| Compound | Space group | System | Theory | Result | experiment |
|---|---|---|---|---|---|
| NaICl | P1 | - | r2SCAN meta-GGA | atomic volume 32.7 A^3/atom | - |
| hexagonal V4InAlC2 | P-6m2, #187 | - | MACE-MPA-0 (machine-learned potential) | bulk modulus B_0 177 GPa | - |
| HfPt3S8 | P-3m1 | -3% biaxial strain in the (0001) plane | HSE06+D3(BJ) | lowest optical-branch frequency at the BZ center (negative for an imaginary mode) 27.65 1/cm | - |
| L21 MnFe2Si | - | -0.8% isotropic strain within the (110) plane | PBEsol+SOC | magnetic moment 0.75 Bohr magnetons per atom | unstrained MnFe2Si (Fm-3m): saturation moment per atom 0.575 μB (saturation magnetization) |
| monoclinic MgBiS2I | C2/m, #12 | - | HSE06 hybrid DFT | atomic volume 25.9 A^3/atom | - |
| tetragonal LaPd5Al2 | I4/mmm, #139 | - | DFT (PBEsol) | lowest optical-branch frequency at the BZ center (negative for an imaginary mode) 83.12 1/cm | - |
| tetragonal In4GaP5 | I-4, #82 | - | PET-OMat-S (machine-learned potential) | G_H 34.10 GPa; Young's modulus (Voigt–Reuss–Hill average) 86.32 GPa; second-order elastic constant C11 99.43 GPa; second-order elastic constant C12 38.58 GPa; second-order elastic constant C13 46.43 GPa; second-order elastic constant C33 91.43 GPa | - |
| triclinic ScAsSSe3 | P1, #1 | - | DFT (PBEsol) | G_H 14.56 GPa; Young's modulus (Voigt–Reuss–Hill average) 36.45 GPa; Poisson's ratio (Voigt–Reuss–Hill average) 0.252; v_L (polycrystal) 3.186 km/s; shear sound speed (polycrystalline) 1.835 km/s | - |